Simulation summary

## K₄NiPdS₄ (C2/m, #12), -1.2% biaxial strain parallel to (001)
r2SCAN results
calculated smallest direct gap: 1.311 eV

## Hg3ZnTe4 (Amm2)
HSE06 results
calculated smallest direct gap: 0.368 eV

## C₆H₈Cl₂N₂Pt (P2/c, #13)
HSE06 results
calculated smallest direct gap: 3.036 eV

## Sn₂Pb₂SSe₃ (P3m1, #156)
SOGGA11 results
calculated smallest direct gap: 0.717 eV

## NbV₃O₁₀ (P1, #1), under 6 GPa
DD-PBE0 results
calculated smallest direct gap: 2.626 eV

## chalcopyrite AgAlS₂
HSE06 results
calculated smallest direct gap: 3.182 eV
energy relative to the Ama2 structure: -113.4 meV/atom
experimental value: band gap 3.13 eV (chalcopyrite)

## SrTiO3 (I4/m), +2% biaxial strain in the (001) plane, other dimensions held
WC results
calculated smallest direct gap: 3.009 eV
experimental value: unstrained SrTiO3 (cubic perovskite, Pm-3m): smallest direct gap 3.77 eV (single crystal, 300 K, spectroscopic ellipsometry)

## LaSn₂BiO₆ (R3̄, #148), +0.5% uniaxial deformation along [112̄0]
LAK results
calculated smallest direct gap: 1.758 eV

## ReSTe (F4̄3m, #216), +3% [110] uniaxial strain, lateral dimensions fixed
SCAN0 results
calculated smallest direct gap: 1.626 eV

## C₇H₇ClO₄ (P1̄, #2), +4.5% biaxial strain parallel to (010)
rVV10 results
calculated smallest direct gap: 2.701 eV

## Cu₂GaAsSe₄ (I4̄, #82)
PBEsol results
calculated smallest direct gap: 0.740 eV

## NiO₂ (P6₃mc, #186)
HSE06+D3(BJ) results
calculated smallest direct gap: 2.926 eV
shear modulus (Hill average): 54.36 GPa
Young's modulus (Hill average): 134.2 GPa
elastic constant C11: 423.2 GPa
elastic constant C12: 88.69 GPa
elastic constant C13: 17.21 GPa